Simulation summary

Ra2MgMoO6 (space group Fm-3m, cubic)
functional: r2SCAN+rVV10
formation energy per atom: -2.87 eV atom⁻¹

M-type gadolinium tantalate (space group C2/c, monoclinic)
functional: r²SCAN
average volume per atom: 12.6 Å^3/atom
experimental value: GdTaO4 (P2/c): volume 12.61 Å³/atom (diffraction)